DFT results

At the AM05 level, manganese germanium diphosphide in I4̄2d shows a V/N of 19.3 Å3/atom. Experiment gives HfRh (Pm-3m) a formation enthalpy of -192 kJ/mol, or -0.996 eV per atom (give or take 0.023). At the vdW-DF-cx level, HfRh intermetallic in Pm3̄m shows an E_form of -0.84 eV/atom. In the lab, KNiF3 (Pm-3m) shows a bulk modulus of 85.07 GPa (perovskite, 298 K, adiabatic, ultrasonic pulse). According to vdW-DF3-opt2, cubic perovskite potassium nickel trifluoride has an incompressibility of 85 GPa. As measured, ZrSiO4 (I41/amd) has a = 6.58, c = 5.93 Å (zircon). At the PBE level, zircon-type ZrSiO₄ shows a length of lattice vector a of 6.679 angstrom and a unit cell dimension c of 6.024 angstrom. At the HSE06+D3 level, the barium thulium zinc oxide BaTm₂ZnO₅ in Pnma shows an E_form of -3.17 eV/atom. As measured, BaCuSF (P4/nmm) has a band gap of 3.2 eV (P4/nmm, 298 K, bulk, undoped). According to revPBE, barium copper sulfur fluoride in P4/nmm has a calculated direct band gap of 1.66 eV. At the r2SCAN+D3 level, AlB2-type yttrium disilicide shows an E_form of -0.59 eV/atom. When MnCO3 (R-3c) is measured, the ordered moment is 5 μB (calcite, for Mn). At the AM05 level, rhodochrosite (manganese(II) carbonate) in R3̄c shows a spin moment of manganese of 4.14 μB. In experiments on TiNiSn (F-43m), the volume is 17.47 Å³/atom (diffraction). According to r2SCAN0, half-Heusler titanium nickel tin in F4̄3m has a V/N of 16.8 Å3/atom. At the r2SCAN level, lithium nitrate in R3̄c shows a V/N of 9.5 Å3/atom. When Mn2SiO4 (Pnma) is measured, the ordered moment is 2.56 μB (tephroite, single crystal, for Mn, 20 K, M1 site, antiferromagnetic component, in applied magnetic field, polarized neutron diffraction). At the revPBE level, α-manganese(II) orthosilicate shows a spin moment of manganese of 4.17 μB. As measured, Tl3AsSe3 (R3m) has a band gap of 1.3 eV. According to r2SCAN-L, thallium arsenic selenide in R3m has a calculated band gap of 0.98 eV. According to PBEsol, antimonselite (antimony(III) selenide) (remark: the highest of several in any direction) has a νLO(Γ) of 216 cm-1. When LiZnN (F-43m) is measured, the band gap is 1.91 eV (at an unstated temperature). According to PBE0, LiZnN in F-43m has a calculated direct band gap of 2.55 eV. In the lab, La3Te4 (I-43d) shows a = 9.634 Å (Th3P4 type). According to optB88-vdW, the lanthanum telluride La₃Te₄ in I4̄3d has a length of lattice vector a of 9.694 angstrom. At the r2SCAN level, Cu3Au-type ScPt₃ shows an energy of cohesion of 6.39 eV/atom.